Within DFT (PBEsol), a neutral Sc vacancy in ScNbSi4 (I4/mmm) (24-atom cell, from the pure elements) is found to have a formation energy of 3.04 eV.
Within PW91, N at the O position (site 3 of 6) in Zn2MgO3 (#156) (16.7% N doping) is found to have a calculated widest gap near the Fermi level of 0.307 eV and a calculated gap between filled and empty levels of 0.000 eV. Experiment gives Zn2MgO3 (alloy, P63mc) a band gap of 3.99 eV (film, optical transmission).
AgNaCl2 (#10) was studied in DFT (PBEsol), where its calculated widest gap near the Fermi level equals 1.909 eV and its calculated gap between filled and empty levels equals 1.909 eV.
Al2Sc3YN6 (#6) was studied in r2SCAN meta-GGA, where its electron effective mass equals 0.53 electron masses.
an AgNaH2F4(010) slab (#12) (8.8 Å thin film) was studied in DFT (PBEsol), where its calculated smallest direct gap equals 2.668 eV.
a NbTiGe4(110) slab (#22) (8.6 Å thin film) was studied in PET-OMat-S (machine-learned potential), where its surface energy equals 1.67 J/m².
Within MACE-MPA-0+D3(BJ) (machine-learned potential), TiHfAs2Br2 (#6) is found to have a volume of 24.7 Å³ per atom.
Mg2Si2AsP3 (#5) was studied in DFT (PBEsol), where its formation energy equals -0.38 eV per atom.
Na2PS3 (#12) was studied in HSE06@PBE, where its calculated band gap equals 3.86 eV.
Within DFT (PBEsol), wurtzite ZnTe (P63mc) is found to have a formation energy of -0.40 eV per atom. As measured, ZnTe (F-43m) has a formation enthalpy of -30 kcal/mol (298 K).
C at the N position (site 3 of 3) in AlGa5N6 (#157) (5.56% C doping) was studied in PBEsol+D3 (remark: doubtful: the moment doesn't fit the electron count, so bands are partly filled on this k-mesh), where its net spin moment of the cell equals 0.783 μB and its largest spin moment on one atom equals 0.229 μB.
A two-dimensional (2D) nanosheet of Bi2MnTe4 (#166) (2 layers thick) was studied in optB88-vdW, where its electron affinity equals 4.22 eV.
Within DFT-LDA, BiCu4AsP2S4 (#6) (remark: doubtful: it includes the strain energy of another functional's geometry) is found to have a formation energy of -0.23 eV per atom.
a SnSiC2(11-20) slab (#156) (6.7 Å thin film) was studied in DFT (PBEsol), where its ionization energy equals 4.99 eV.
Sn2GeSi3N8 (Pm) was studied in r2SCAN meta-GGA, where its electron effective mass equals 0.34 electron masses.
MnP-type nickel monosilicide was studied in r2SCAN meta-GGA, where its formation energy equals -0.48 eV per atom. In the lab, it shows a formation enthalpy of -89.6 kJ/mol, or -0.464 eV/atom (298 K).